DFT results

| formula | space group | system | theory | remark | result | measured |
|---|---|---|---|---|---|---|
| Sc$_2$InN$_3$ (scandium indium nitride) | I4/mmm | uniaxial strain ε = -2.4% along [001] | PW91 | - | calculated direct band gap 0.581 eV | - |
| ScLiGe | P63mc | - | DFT (LDA) | - | density of states N(E) averaged over approximately E$_F$ ± 0.2 eV 0.241 states/eV per atom | - |
| AlB$_2$N$_2$P | P3m1 | ε$_{biax}$ = -1.5% in the (0001) plane | PET-OMat-S (machine-learned potential) | - | strain energy 5.623 meV per atom; average in-plane normal stress (+ tensile, − compressive) -6.227 GPa | - |
| nickeline (nickel monoarsenide) | - | - | MACE-MPA-0 (machine-learned potential) | - | average volume per atom 14.6 Å³ per atom | volume 14.07 Å³/atom (diffraction) |
| cubic perovskite caesium calcium bromide | Pm$\bar{3}$m | - | DFT (PBEsol) | without LO-TO splitting | highest optical phonon frequency at Γ 207 cm-1 | - |
| ordered Nb$_{0.25}$Ta$_{0.75}$ | P4/mmm | - | DFT (PBEsol) | - | density of states N(E) averaged over approximately E$_F$ ± 0.2 eV 1.393 states/eV per atom; average band velocity magnitude at E$_F$ 5.197 10⁵ m/s; Hill-averaged shear modulus G$_H$ 63.74 GPa; Young's modulus E in the Hill approximation 173.0 GPa; elastic constant C$_{11}$ 284.1 GPa; elastic constant C$_{12}$ 157.8 GPa | - |
| intermetallic RuOsAl$_4$ | Cmmm | - | DFT (PBEsol) | - | bulk modulus B 191 GPa | - |
| Sr$_2$ZnN$_2$ (strontium zinc nitride) | I4/mmm | under biaxial strain of +2.25% in the (001) plane, other dimensions fixed | TASK | - | effective mass of electrons 0.63 m_e | - |